DFT results

evGW0@r2SCAN predicts that MgBa2S2Cl2 (space group No. 139) has a calculated E_g (direct) of 4.797 eV.
DFT (LDA) gives Zn3HgMgTe5 (space group No. 160) a calculated E_g (direct) of 0.560 eV.
DFT-HSE06 gives AlFrO2 (space group No. 227) a calculated E_g (direct) of 5.655 eV, a G_VRH of 52.72 GPa, an E_VRH of 134.6 GPa, a ν_VRH of 0.276, an aggregate compressional wave velocity V_P of 5.002 km/s and an isotropic aggregate V_S of 2.781 km/s.
HSE06+D3 predicts that TeSe2 (space group No. 5) (+1.6% uniaxial deformation along [010], cell otherwise fixed) has a calculated E_g (direct) of 1.835 eV.
DFT-HSE06 gives SnIrTe (space group No. 14) ((001)-plane biaxial strain: -1.5%) a calculated E_g (direct) of 0.964 eV.
AM05 predicts that BaAs2B2O7 (space group No. 155) (using the BaSb2B2O7 cell parameters) has a calculated E_g (direct) of 4.199 eV.
Measurements on unstrained LaSeF (P4/nmm) find a band gap of 2.3 eV (powder, diffuse reflectance). DFT-r2SCAN gives LaSeF (space group No. 129) (using the LaSF cell parameters) a calculated E_g (direct) of 1.454 eV.
r2SCANh predicts that La2Zn2AsSbO2 (space group P4mm) (+1.6% biaxial strain in the (001) plane) has a calculated E_g (direct) of 0.944 eV.
In experiments on unstrained AlAs (zincblende, F-43m), the smallest direct gap is 3.14 eV (300 K, transmission). DFT-HSE06 predicts that AlAs (+1.5% shear, axes [001] and [110]) has a calculated E_g (direct) of 2.809 eV.
LC-ωPBE predicts that full-Heusler AlFe2Ta (pressurized to 16 GPa) has a calculated E_g (direct) of 6.415 eV.
TASK predicts that CdMg2O3 (space group No. 139) (using the Mg2ZnO3 cell parameters) has a calculated E_g (direct) of 5.271 eV.
DFT-HSE06 predicts that ScCdCuS3 (space group No. 8) (using the CuCdGaS3 cell parameters) has a calculated E_g (direct) of 2.562 eV.
DFT-HSE06 gives Ca6SeSTe4 (space group No. 12) (using the Sr6SeSTe4 cell parameters) a calculated E_g (direct) of 2.792 eV.
r2SCAN0 gives Na2FrI2Br (space group No. 8) a calculated E_g (direct) of 5.111 eV.
GAM gives HfCuLaS4 (space group No. 74) a calculated E_g (direct) of 0.699 eV.
evGW0@r2SCAN gives AlGaIn2P4 (space group No. 25) a calculated E_g (direct) of 2.150 eV.
DFT-HSE06 gives ZrCu4S4 (space group No. 121) ((110)-plane biaxial strain: +0.8%) a calculated E_g (direct) of 2.936 eV.
Measurements on unstrained In2SrO4 (tunnel structure, Pnma) find a band gap of 3.6 eV. DFT-HSE06 predicts that CaFe2O4-type In2SrO4 ((001)-plane biaxial strain: -0.8%) has a calculated E_g (direct) of 3.609 eV.
DD-r2SCANH gives Cd2Ge2AsP3 (space group No. 5) (uniaxial strain ∥ [100]: +2%) a calculated E_g (direct) of 1.286 eV.
When Ga2S3 (Cc) is measured, the band gap is 2.8 eV. DFT-HSE06 gives monoclinic Ga2S3 a calculated E_g (direct) of 2.953 eV.
HSE06+D3(BJ) gives InGeAsS (space group No. 156) a calculated E_g (direct) of 1.143 eV and a harmonic average of the effective mass of holes over crystal directions of 0.275 m_e.
DFT-r2SCAN gives PdPbF6 (space group R-3) (-1% biaxial strain in the (0001) plane) a calculated E_g (direct) of 2.284 eV.
DFT-r2SCAN gives Sn2CaSrO6 (space group No. 44) a calculated E_g (direct) of 2.946 eV.
As measured, unstrained SnCdO3 (ilmenite, R-3) has a band gap of 3.07 eV. DFT-r2SCAN predicts that ilmenite SnCdO3 (uniaxial strain ∥ [11-20]: +0.75%) has a calculated E_g (direct) of 1.868 eV.
HLE16 predicts that PbBeN2 (space group No. 122) has a calculated E_g (direct) of 0.719 eV.
DFT-HSE06 gives AgLuSrSe3 (space group No. 63) a calculated E_g (direct) of 2.462 eV and a harmonic average of the effective mass of holes over crystal directions of 0.426 m_e.
DSH+SOC predicts that Lu3Se2SF3 (space group No. 155) has a calculated E_g (direct) of 2.964 eV.
In the lab, GaP0.5As0.5 (alloy, F-43m) shows a smallest direct gap of 2.04 eV (polycrystal, 1e+17 carriers per cm³, 300 K, electroreflectance). M06-HF predicts that CuPt-ordered GaP0.5As0.5 (space group No. 160) has a calculated E_g (direct) of 6.569 eV.
evGW@r2SCAN predicts that CdZn3O2S2 (space group No. 5) ((001)-plane biaxial strain: +2%) has a calculated E_g (direct) of 2.502 eV.
MS-PBEl gives Al2ZnO4 spinel ((110)-plane biaxial strain: -2%) a calculated E_g (direct) of 4.347 eV.
In the lab, unstrained Cu2MgSiS4 (Pmn21) shows a band gap of 3.2 eV (powder, UV/Vis/NIR diffuse reflectance). SCAN+rVV10 gives wurtz-stannite Cu2MgSiS4 ((010)-plane biaxial strain: -2.4%) a calculated E_g (direct) of 2.392 eV.
rSCAN predicts that CsBrF2 (space group No. 194) has a calculated E_g (direct) of 3.596 eV.